RuGe (space group P6/mmm)
functional: WC
electronic DOS in a window of about ±0.2 eV centered on the Fermi energy: 1.207 states/eV per atom

B2 ZnSc (space group Pm-3m)
functional: r2SCAN
electronic DOS in a window of about ±0.2 eV centered on the Fermi energy: 0.769 states/eV per atom
isotropically averaged Drude plasma energy: 4.746 eV
ρ × λ (directional average): 10.64 10⁻¹⁶ Ω m²

Fe2CoGa (space group F-43m)
functional: BEEF-vdW
electronic DOS in a window of about ±0.2 eV centered on the Fermi energy: 0.893 states/eV per atom
mean Fermi speed: 2.815 10⁵ m/s
spin polarization P close to the Fermi level: -44.73 %
maximum site-projected spin moment: 2.581 μ_B

kotulskite (PdTe) (space group P63/mmc), +1% biaxial strain in the (0001) plane, other dimensions held
functional: r2SCAN
electronic DOS in a window of about ±0.2 eV centered on the Fermi energy: 0.524 states/eV per atom
mean Fermi speed: 5.758 10⁵ m/s
E_strain: 3.162 meV atom⁻¹
mean in-plane stress σ∥ (positive = tensile): 2.284 GPa

NiAu3 (space group I4/mmm)
functional: PBEsol
electronic DOS in a window of about ±0.2 eV centered on the Fermi energy: 0.566 states/eV per atom
isotropically averaged Drude plasma energy: 6.230 eV
intraband plasma energy for polarisation parallel to the basal plane: 6.231 eV
Drude plasma energy ħω_p along the c axis: 6.228 eV
ρ × λ (directional average): 8.927 10⁻¹⁶ Ω m²
(ρλ)_ab: 8.993 10⁻¹⁶ Ω m²

Ga2MoVHf2 (space group P-4m2)
functional: LDA
electronic DOS in a window of about ±0.2 eV centered on the Fermi energy: 0.573 states/eV per atom

GaIr3Y2 (space group R-3m)
functional: LDA
electronic DOS in a window of about ±0.2 eV centered on the Fermi energy: 0.562 states/eV per atom

AuPdAgIn (space group Pmmm)
functional: optB88-vdW
electronic DOS in a window of about ±0.2 eV centered on the Fermi energy: 0.406 states/eV per atom
mean Fermi speed: 7.466 10⁵ m/s

Pt3Fe2Mn (space group P4/mmm)
functional: HSE03
remark: not the ground state
electronic DOS in a window of about ±0.2 eV centered on the Fermi energy: 0.351 states/eV per atom
spin polarization P close to the Fermi level: -41.27 %
maximum site-projected spin moment: 4.374 μ_B

CrPb2O4 (space group I4/mmm)
functional: LDA+U
electronic DOS in a window of about ±0.2 eV centered on the Fermi energy: 0.285 states/eV per atom
spin polarization P close to the Fermi level: 97.72 %
maximum site-projected spin moment: 2.222 μ_B

PtMn3 (space group Pm-3m)
functional: PBEsol
electronic DOS in a window of about ±0.2 eV centered on the Fermi energy: 1.211 states/eV per atom
mean Fermi speed: 3.556 10⁵ m/s
spin polarization P close to the Fermi level: 15.87 %
maximum site-projected spin moment: 0.538 μ_B
measured: ordered moment = 3 μB (for Mn, give or take 0.3, at 77 K, by neutron diffraction, on a powder)

PdPtNi2GeSi (space group P4mm), -2.4% uniaxial strain along [110], other dimensions held
functional: HSE06
electronic DOS in a window of about ±0.2 eV centered on the Fermi energy: 0.113 states/eV per atom
E_strain: 8.235 meV atom⁻¹
σ_uniaxial (tensile > 0): -8.880 GPa

CoN (space group F-43m), -4.5% uniaxial strain along [110]
functional: r2SCAN
electronic DOS in a window of about ±0.2 eV centered on the Fermi energy: 0.699 states/eV per atom
mean Fermi speed: 4.939 10⁵ m/s
E_strain: 10.41 meV atom⁻¹
σ_uniaxial (tensile > 0): -7.993 GPa

Ga2At3 (space group I41/amd), +1.5% equibiaxial strain in (110), other strain components zero
functional: HSE06
remark: doubtful
electronic DOS in a window of about ±0.2 eV centered on the Fermi energy: 0.106 states/eV per atom

Hf2NS (space group P63/mmc)
functional: WC
electronic DOS in a window of about ±0.2 eV centered on the Fermi energy: 0.401 states/eV per atom

La2AsO2 (space group I4/mmm)
functional: SCAN+rVV10
electronic DOS in a window of about ±0.2 eV centered on the Fermi energy: 0.201 states/eV per atom

CuAuBa2 (space group Fm-3m), using the Ca2AuCu cell parameters
functional: SCAN
electronic DOS in a window of about ±0.2 eV centered on the Fermi energy: 0.679 states/eV per atom
mean Fermi speed: 5.703 10⁵ m/s

CaCu4Sb2 (space group R-3m)
functional: r²SCAN+SOC
electronic DOS in a window of about ±0.2 eV centered on the Fermi energy: 0.249 states/eV per atom

FeZrSr2O6 (space group Fm-3m)
functional: r²SCAN+rVV10
remark: doubtful: the run may have ended in a false, metastable or unconverged electronic or spin state
electronic DOS in a window of about ±0.2 eV centered on the Fermi energy: 0.418 states/eV per atom
spin polarization P close to the Fermi level: -99.35 %
maximum site-projected spin moment: 1.792 μ_B

InBiO2 (space group P63/mmc), -1.2% biaxial strain in the (11-20) plane
functional: PBEsol
electronic DOS in a window of about ±0.2 eV centered on the Fermi energy: 0.145 states/eV per atom
E_strain: 3.016 meV atom⁻¹
mean in-plane stress σ∥ (positive = tensile): -2.426 GPa

Nb2GaC MAX phase (space group P63/mmc), -1.5% biaxial strain in the (0001) plane
functional: HISS
electronic DOS in a window of about ±0.2 eV centered on the Fermi energy: 0.309 states/eV per atom
E_strain: 7.314 meV atom⁻¹
mean in-plane stress σ∥ (positive = tensile): -5.795 GPa

Al3CuPd2 (space group P-3m1)
functional: r²SCAN-L
electronic DOS in a window of about ±0.2 eV centered on the Fermi energy: 0.218 states/eV per atom

AlPt (space group Pm-3m), using the PtCu cell parameters
functional: PBEsol
electronic DOS in a window of about ±0.2 eV centered on the Fermi energy: 0.316 states/eV per atom
mean Fermi speed: 10.33 10⁵ m/s

cubic BaFeO3 (space group Pm-3m)
functional: LDA (VWN)
electronic DOS in a window of about ±0.2 eV centered on the Fermi energy: 0.236 states/eV per atom
spin polarization P close to the Fermi level: -21.16 %
maximum site-projected spin moment: 2.791 μ_B